{"compound": "BaO₇Ru₂", "space_group": "Ama2", "method": "DFT-r2SCAN", "remark": "the magnetic order is undecided", "largest atomic moment [μB]": 0.97, "magnetisation [T]": 0.17}
{"compound": "HfNi₃O₅", "space_group": "Pc", "method": "r2SCAN+U", "largest atomic moment [μB]": 1.67, "magnetisation [T]": 0.00, "lead of parallel spins over the best other order [meV per magnetic atom]": -92}
{"compound": "Cu₄NiO₅", "space_group": "C2/c", "method": "r2SCAN+U", "largest atomic moment [μB]": 1.63, "magnetisation [T]": 0.00, "lead of parallel spins over the best other order [meV per magnetic atom]": -11}
{"compound": "CoNi₃", "space_group": "P6₃/mmc", "method": "DFT-PBEsol", "largest atomic moment [μB]": 1.76, "magnetisation [T]": 1.02, "size of the spin polarisation at Fermi level [%]": 82, "lead of parallel spins over the best other order [meV per magnetic atom]": 47, "experimental value": "CoNi3 (alloy, Fm-3m): saturation moment per atom 0.9625 μB (magnetic induction); CoNi3 (Fm-3m): ordered moment 1.9 μB (for Co, neutron diffraction)"}
{"compound": "Sc6SbO12", "space_group": "R-3", "method": "DFT-r2SCAN", "remark": "the magnetic order is undecided", "largest atomic moment [μB]": 0.11, "magnetisation [T]": 0.05, "size of the spin polarisation at Fermi level [%]": 93, "lead of parallel spins over the best other order [meV per magnetic atom]": 3}
{"compound": "Bi₂HfNiO₆", "space_group": "P2₁/m", "method": "r2SCAN+U+rVV10", "largest atomic moment [μB]": 1.68, "magnetisation [T]": 0.00, "lead of parallel spins over the best other order [meV per magnetic atom]": -47}
{"compound": "Co₄Fe₄Si₃", "space_group": "I4̄m2", "method": "DFT-r2SCAN", "largest atomic moment [μB]": 2.94, "magnetisation [T]": 1.30, "size of the spin polarisation at Fermi level [%]": 93, "lead of parallel spins over the best other order [meV per magnetic atom]": 31}
{"compound": "Na12Co4O(CO3)8Cl3", "space_group": "P-1", "method": "r2SCAN+U", "remark": "the magnetic order is undecided", "largest atomic moment [μB]": 2.64, "magnetisation [T]": 0.09, "lead of parallel spins over the best other order [meV per magnetic atom]": -3}
{"compound": "CuO₂Sr", "space_group": "P4₂/mmc", "method": "r2SCAN+U", "largest atomic moment [μB]": 0.51, "magnetisation [T]": 0.00, "lead of parallel spins over the best other order [meV per magnetic atom]": -101}
{"compound": "F₄NiV", "space_group": "P4̄2₁m", "method": "r2SCAN+U", "largest atomic moment [μB]": 2.26, "magnetisation [T]": 0.00, "lead of parallel spins over the best other order [meV per magnetic atom]": -20}
{"compound": "AgZn2F6", "space_group": "P42/mnm", "method": "DFT-r2SCAN", "largest atomic moment [μB]": 0.57, "magnetisation [T]": 0.00, "lead of parallel spins over the best other order [meV per magnetic atom]": -12}
{"compound": "Fe₉Ga₂Mg", "space_group": "P3̄m1", "method": "DFT-r2SCAN", "largest atomic moment [μB]": 2.66, "magnetisation [T]": 1.76, "size of the spin polarisation at Fermi level [%]": 49, "lead of parallel spins over the best other order [meV per magnetic atom]": 130}
{"compound": "CoCuFeNiO₄", "space_group": "P2₁/c", "method": "r2SCAN+U", "largest atomic moment [μB]": 3.86, "magnetisation [T]": 0.00, "lead of parallel spins over the best other order [meV per magnetic atom]": -69}
{"compound": "MnGa3O6", "space_group": "P1", "method": "r2SCAN+U", "remark": "the magnetic order is undecided", "largest atomic moment [μB]": 3.34, "magnetisation [T]": 0.00, "lead of parallel spins over the best other order [meV per magnetic atom]": -0.5}
{"compound": "Bi₃ScSn₂", "space_group": "Pbam", "method": "r2SCAN+rVV10", "largest atomic moment [μB]": 0.21, "magnetisation [T]": 0.00, "size of the spin polarisation at Fermi level [%]": 1}
{"compound": "ferrous sulfide", "space_group": "I4̄m2", "method": "DFT-r2SCAN", "remark": "the magnetic order is undecided", "largest atomic moment [μB]": 3.12, "magnetisation [T]": 0.00, "experimental value": "FeS (P-62c): ordered moment 3.21 μB (for Fe)"}
{"compound": "CoFe₇Rh₆", "space_group": "R3̄", "method": "DFT-r2SCAN", "largest atomic moment [μB]": 3.35, "magnetisation [T]": 1.93, "size of the spin polarisation at Fermi level [%]": 70, "lead of parallel spins over the best other order [meV per magnetic atom]": 59}
{"compound": "CoNiO₄Y", "space_group": "Pnma", "method": "r2SCAN+U", "largest atomic moment [μB]": 2.84, "magnetisation [T]": 0.00}
{"compound": "Mn₅P₂Te₂", "space_group": "P3̄m1", "method": "DFT-r2SCAN", "largest atomic moment [μB]": 4.32, "magnetisation [T]": 0.00, "lead of parallel spins over the best other order [meV per magnetic atom]": -297}
{"compound": "Au₄Cs₄Rb", "space_group": "I4/m", "method": "DFT-r2SCAN", "remark": "the magnetic order is undecided", "largest atomic moment [μB]": 0.02, "magnetisation [T]": 0.01, "size of the spin polarisation at Fermi level [%]": 0.00}
{"compound": "FeGeMg", "space_group": "Pnnm", "method": "DFT-r2SCAN", "largest atomic moment [μB]": 2.67, "magnetisation [T]": 0.00, "size of the spin polarisation at Fermi level [%]": 0.00, "lead of parallel spins over the best other order [meV per magnetic atom]": -79.8}
{"compound": "CoNiO₇V₂", "space_group": "Cc", "method": "r2SCAN+U", "largest atomic moment [μB]": 2.53, "magnetisation [T]": 0.00, "lead of parallel spins over the best other order [meV per magnetic atom]": -3}
{"compound": "Co₂GeV", "space_group": "Fm3̄m", "method": "DFT-r2SCAN", "largest atomic moment [μB]": 1.20, "magnetisation [T]": 0.75, "size of the spin polarisation at Fermi level [%]": 100, "lead of parallel spins over the best other order [meV per magnetic atom]": 94}
{"compound": "Nb2MoO6", "space_group": "P-1", "method": "DFT-r2SCAN", "largest atomic moment [μB]": 1.08, "magnetisation [T]": 0.00, "lead of parallel spins over the best other order [meV per magnetic atom]": -93}